formula; symmetry; system; method; remark; result; experiment
Zr3TiN2; Pm; -; GGA-PBEsol; -; formation energy -1.39 eV per atom; -
Ca₅Ge₃H; I4/mcm; -; revPBE; doubtful: it includes the strain energy of another functional's geometry; formation energy -0.59 eV per atom; -
AuSi2N3; Cmc21; -1.2% biaxial strain in the (100) plane; DFT-LDA; -; calculated smallest direct gap 1.744 eV; -
CuAu-ordered Ga₂PAs; -; biaxial ε∥ = -1%, (100) plane; GFN1-xTB (tight binding); -; volume 22.9 Å³ per atom; -
SnCd₅; R32; biaxial ε∥ = +1%, (0001) plane; GGA-PBEsol; -; "lattice constant a 5.346 Å; lattice constant c 16.11 Å; density 8.505 g/cm³; mean distance to the nearest neighbour 3.062 Å; shortest distance from Sn to its first shell of neighbours 3.087 Å; longest distance from Sn to its first shell of neighbours 3.230 Å"; -
Ag2ClBr; P4/nmm; -; GFN1-xTB (tight binding); without LO-TO splitting; highest zone-center phonon frequency 200 cm⁻¹; -
B20 CoGe; P2₁3; -; GGA-PBE; -; volume 12.5 Å³ per atom; -
ScAuO₂; P6₃/mmc; biaxial ε∥ = +1.5%, (0001) plane; revPBE; -; mean electron effective mass 0.62 electron masses; -
YLaS₃; P3m1; +3.6% axial strain in the [0001] direction; GGA-PBE; -; volume 25.5 Å³ per atom; -
Cu₃AgAs₄S₄; Pm; biaxial ε∥ = -3%, (001) plane; revPBE+D3(BJ); -; density of states within about 0.4 eV of the Fermi level 0.095 states/eV per atom; -
WCu₂S₄; -; atomically thin sheet, +4% in-plane biaxial strain; GGA-PBEsol; -; calculated band gap 1.50 eV; -
HfZr2NbO8; P-4m2; -; SevenNet-l3i5 (machine-learned potential); without LO-TO splitting; highest zone-center phonon frequency 629 cm⁻¹; -
calcite-type FeBO₃; -; AFM, alternating (0001) planes; r2SCAN meta-GGA; -; "largest spin moment on one atom 4.109 μB; energy relative to the ferromagnetic start -169.6 meV per Fe atom"; FeBO3 (R-3c): ordered moment 4.7 μB (for Fe, at 77 K)
WVSi₄; F222; -; MACE-MPA-0 (machine-learned potential); -; bulk modulus 245 GPa; -
cubic perovskite TiBaO₃; -; -; PET-OMat-S (machine-learned potential); -; volume 13.1 Å³ per atom; volume 12.87 Å³/atom (diffraction)
NbHfSr₂O₆; P4/mmm; -; SevenNet-0 (machine-learned potential); -; bulk modulus 161 GPa; -
Zn₂SeS; P-4m2; biaxial ε∥ = +2%, (001) plane; GGA-PBEsol; without LO-TO splitting; highest zone-center phonon frequency 279 cm⁻¹; -
Ga₂Ca; P6₃/mmc; biaxial ε∥ = +1%, (0001) plane; GGA-PBEsol; -; lowest optical phonon at the zone centre (negative if imaginary) 108.3 cm⁻¹; -
Ni₃Pt₂; I4/mmm; -; EAM (force field); -; volume 12.3 Å³ per atom; -
rock-salt NaF; -; -; GGA-PBEsol; -; volume 12.4 Å³ per atom; volume 12.49 Å³/atom (341 K, diffraction)
MgZnO2; R3m; -3% biaxial strain in the (0001) plane; r2SCAN meta-GGA; -; calculated band gap 2.17 eV; MgZnO2 (alloy, P63mc): band gap 4.5 eV (film)
cubic perovskite TiCaO₃; -; -; GGA-PBE; -; lowest optical phonon at the zone centre (negative if imaginary) -143.2 cm⁻¹; -
Ni₂Pd₃PtFe₂; Pmm2; biaxial ε∥ = +0.8%, (001) plane; GGA-PBEsol; -; "density of states within about 0.2 eV of the Fermi level 0.862 states/eV per atom; spin polarisation near the Fermi level -58.00 %; largest spin moment on one atom 3.134 μB; energy relative to the unstrained cell 1.233 meV/atom; mean in-plane stress, positive in tension 1.990 GPa"; -
21R-SiC; -; -; GGA-PBEsol; -; calculated band gap 1.74 eV; band gap 2.85 eV (21R, indirect, exciton energy gap (exciton binding energy not added), low temperature, optical absorption and luminescence)